Computed values

Calculations on Ba2Pt2H in P-6m2 with PBEsol, harmonic yield a lowest non-acoustic phonon frequency at Γ using the PBEsol functional (negative values denote imaginary modes) of -44 1/cm, a highest zone-centre vibrational frequency in PBEsol neglecting LO–TO splitting of 1745 1/cm, a lowest cell-doubling zone-boundary phonon frequency from PBEsol (imaginary frequencies given as negative) of -77 1/cm and a PBEsol highest phonon frequency ω_max of 1968 1/cm. With PBEsol, harmonic, we obtain for TaNbC2 in I41/amd a lowest non-acoustic phonon frequency at Γ using the PBEsol functional (negative values denote imaginary modes) of 157 1/cm, a highest zone-centre vibrational frequency in PBEsol neglecting LO–TO splitting of 629 1/cm, a lowest cell-doubling zone-boundary phonon frequency from PBEsol (imaginary frequencies given as negative) of 101 1/cm, a PBEsol frequency of the most unstable phonon mode (negative, or 0 if no mode is unstable) of 0 1/cm, a PBEsol highest phonon frequency ω_max of 680 1/cm and a ⟨ωph⟩ from PBEsol of 386 1/cm. Calculations on spinel zinc cobaltite with PBEsol, harmonic yield a lowest non-acoustic phonon frequency at Γ using the PBEsol functional (negative values denote imaginary modes) of 176 1/cm, a highest zone-centre vibrational frequency in PBEsol neglecting LO–TO splitting of 698 1/cm, a lowest cell-doubling zone-boundary phonon frequency from PBEsol (imaginary frequencies given as negative) of 107 1/cm, a PBEsol frequency of the most unstable phonon mode (negative, or 0 if no mode is unstable) of 0 1/cm, a PBEsol highest phonon frequency ω_max of 698 1/cm and a ⟨ωph⟩ from PBEsol of 424 1/cm. When ZnCo2O4 (Fd-3m) is measured, the highest zone-centre phonon is 717.8 cm⁻¹ (film, resonance Raman). Calculations on K3W2Co4As6 in I4/mmm with PBEsol, harmonic yield a lowest non-acoustic phonon frequency at Γ using the PBEsol functional (negative values denote imaginary modes) of 27 1/cm, a highest zone-centre vibrational frequency in PBEsol neglecting LO–TO splitting of 320 1/cm, a lowest cell-doubling zone-boundary phonon frequency from PBEsol (imaginary frequencies given as negative) of 14 1/cm, a PBEsol frequency of the most unstable phonon mode (negative, or 0 if no mode is unstable) of 0 1/cm, a PBEsol highest phonon frequency ω_max of 324 1/cm and a ⟨ωph⟩ from PBEsol of 179 1/cm.